Computed values

We ran DFT-r2SCAN on trigonal Ba3 La1 O9 Sn2 [P-3m1] and found that its volume is 16 Å³ per atom. We ran r2SCAN+rVV10 on triclinic BiC<sub>3</sub>N<sub>3</sub>H<sub>6</sub>S<sub>6</sub> [P-1] and found that its volume is 15 Å³ per atom. We ran DFT-r2SCAN on tetragonal Ir1 La1 Rh1 Si2 [I-4m2] and found that its volume is 18 Å³ per atom. We ran r2SCAN+rVV10 on cubic Li1 Se8 Y5 [F-43m] and found that its volume is 29 Å³ per atom. When monoclinic Hf2 N3 Nb1 [C2/m] is calculated with DFT-r2SCAN, the volume is 11 Å³ per atom. We ran DFT-r2SCAN on orthorhombic Ga1 Se8 Ta2 V2 [Imm2] and found that its volume is 22 Å³ per atom. We ran r2SCAN+rVV10 on orthorhombic ErCo(CN)<sub>6</sub>·4H<sub>2</sub>O [Cmcm] and found that its volume is 11 Å³ per atom. As measured, it has a volume of 11.91 Å³/atom (225 K, diffraction). When Y2O2Te [P63/mmc] is calculated with DFT-r2SCAN, the volume is 19 Å³ per atom. We ran DFT-r2SCAN on W2Ru5GaB2 [P4/mbm] and found that its volume is 12 Å³ per atom. When YCuTe2 [P2/m] is calculated with r2SCAN+rVV10, the volume is 27 Å³ per atom. We ran r2SCAN+rVV10 on monoclinic Ag2 Ce1 Rb2 Te4 [C2/m] and found that its volume is 33 Å³ per atom. When rhombohedral Ga6 Ge5 [R-3c] is calculated with DFT-r2SCAN, the volume is 20 Å³ per atom. We ran DFT-r2SCAN on orthorhombic Al3 Ta1 Ti2 [Cmmm] and found that its volume is 16 Å³ per atom. We ran DFT-r2SCAN on rhombohedral Ce1 Cr4 S8 [R-3m] and found that its volume is 20 Å³ per atom. We ran DFT-r2SCAN on tetragonal Al2 Ni3 [P4/mmm] and found that its volume is 11 Å³ per atom. When monoclinic In2 Sn2 Te5 [C2/m] is calculated with r2SCAN+rVV10, the volume is 36 Å³ per atom.